Calculated properties

Within PET-MAD-S 1.6 (machine-learned potential), ordered Ga0.6Al0.4As0.2Sb0.8 in #160 (uniaxially strained by -2.4% along [0001]) (remark: without LO-TO splitting) is found to have a top zone-centre optical mode of 336 cm-1.
In1 Pd7 in #225 was studied in PET-MAD-S 1.6 (machine-learned potential), where its min. optical phonon freq. at Γ (imag. as negative) equals 81.90 cm-1.
Ag1 O2 Y1 in #10 was studied in PBEsol, where its CBM effective mass equals 0.38 m0.
As1 Br5 Cl1 Mg1 Rb1 in #1 was studied in BEEF-vdW, where its E_mix (ref. RbMgAsCl6 and RbMgAsBr6, both P312) equals -0.884 meV/atom.
Within AM05, MnZrF6 (manganese hexafluorozirconate) in #225 (at the lattice parameters of MnTiF6) is found to have a min. optical phonon freq. at Γ (imag. as negative) of -123.6 cm-1.
Sc2NiAl8 in P4/mmm was studied in PBEsol, where its bulk modulus B0 equals 99 GPa.
ordered W1.5Mo1.5Pt in #115 was studied in PBEsol, where its min. optical phonon freq. at Γ (imag. as negative) equals 104.6 cm-1.
Ag10 In1 Sn1 in #12 ((001) biaxial strain, ε = +1.5%) was studied in TM (remark: doubtful), where its N(E) within ~0.4 eV of EF equals 0.271 states/eV per atom.
Within HSE06, WO3 in P-421m (-1.5% biaxial strain in the (100) plane) is found to have a calculated band gap of 2.75 eV. When unstrained WO3 (P21/c) is measured, the band gap is 2.8 eV (approximate).
As1 Sb1 Sn1 Zn1 in #160 was studied in HISS+SOC, where its calculated Eg^dir equals 0.703 eV.
InTe (indium monotelluride) in #71 was studied in r2SCAN, where its ρ equals 6.688 g/cm^3, its average nearest-neighbor distance ⟨dNN⟩ equals 2.916 Å, its a equals 4.452 Å, its lattice parameter b equals 4.454 Å, its unit-cell edge length c equals 12.14 Å and its ⟨d⟩ from the Te site to its 3 NNs equals 3.077 Å. In the lab, InTe (tetragonal, I4/mcm) shows a density of 6.29 g/cm³.
Within PET-OMat-S (machine-learned potential), C2 Mo1 N2 Nb3 in #25 is found to have a formation energy of -0.59 eV per atom.
Within AM05, TaAs (tantalum arsenide) in #71 is found to have a cell volume per atom of 17.3 Å³ per atom.
Co2 La1 Mn2 P4 Y1 in #21 was studied in rev-vdW-DF2 (remark: doubtful: it includes the strain energy of another functional's geometry), where its formation energy equals -1.02 eV per atom.
Within PET-MAD-S 1.6 (machine-learned potential), Li2RaSnSe4 in I-42m is found to have a cell volume per atom of 28.8 Å³ per atom.
Bi1 Br4 Cl2 In1 Rb2 in #1 was studied in PET-MAD-S 1.6 (machine-learned potential), where its shear modulus (VRH average) equals 4.56 GPa, its E_VRH equals 12.16 GPa, its max. Γ phonon freq. (computed cell) equals 216.9 cm-1, its E_mix (ref. Rb2InBiCl6 and Rb2InBiBr6, both R3) equals 0.356 meV/atom, its Hill-averaged Poisson ratio equals 0.335 and its speed of sound (longitudinal, polycrystalline) equals 2.172 km/s.
Ge4 Mn1 Ni3 Y2 in #21 was studied in PBEsol, where its speed of sound (longitudinal, polycrystalline) equals 5.496 km/s, its aggregate shear-wave velocity VS equals 3.004 km/s and its Debye temperature (elastic) equals 398.9 K.
Hf1 O8 Zn6 in #225 was studied in r2SCAN+D3(BJ), where its hole effective mass (harmonic mean over directions) equals 0.862 m0.
Within r2SCAN, ordered K0.5Na0.5NbO3 in #6 ((001) biaxial strain, ε = -2.25%) is found to have a calculated band gap of 2.33 eV.
Within PBEsol, TiTaCSi in Pmm2 (remark: without LO-TO splitting) is found to have a top zone-centre optical mode of 709 cm-1.
Within HSE06, L12 MnNi3 in Pm-3m (-0.8% biaxial strain in the (001) plane) (remark: without LO-TO splitting) is found to have a top zone-centre optical mode of 295 cm-1.
Within PBEsol, Y3InC in Pm-3m (remark: without LO-TO splitting) is found to have a top zone-centre optical mode of 315 cm-1.
Bi2Se3 (bismuth selenide) in #12 was studied in r2SCAN+D3(BJ), where its max. Γ phonon freq. (computed cell) equals 183.8 cm-1.
Within PBEsol, In2Ga5N4As3 in Cm is found to have a N(E) within ~0.4 eV of EF of 0.087 states/eV per atom.
YScSbAsO8 in I-4m2 was studied in PBEsol, where its cell volume per atom equals 13.0 Å³ per atom.
Within optPBE-vdW, ordered Cd0.6Zn0.4S0.8Te0.2 in #44 is found to have a cell volume per atom of 25.4 Å³ per atom.
Within r2SCAN, Na2 Se4 Sn1 Zr1 in #10 (remark: without LO-TO splitting) is found to have a top zone-centre optical mode of 221 cm-1.
In3O4I in P4/mmm (on the lattice of Bi3O4I) was studied in r2SCAN, where its N(E) within ~0.2 eV of EF equals 0.113 states/eV per atom.
Na1 O3 Zr1 in #12 was studied in PBEsol (remark: doubtful), where its CBM effective mass equals 1.42 m0.
Within LAK, IrRhZnAl in F-43m (-2.4% biaxial strain in the (110) plane) is found to have a calculated band gap of 0.00 eV.
V1 W1 in #221 was studied in LDA, where its formation energy equals -0.10 eV per atom.
Within DD-RSH-CAM, Cd2 Se3 Zn1 in #36 (at the lattice parameters of Cd2ZnS3) is found to have a calculated Eg^dir of 2.770 eV. In experiments on unstrained Cd2 Se3 Zn1 (alloy, P63mc), the band gap is 1.99 eV (295 K, photoluminescence).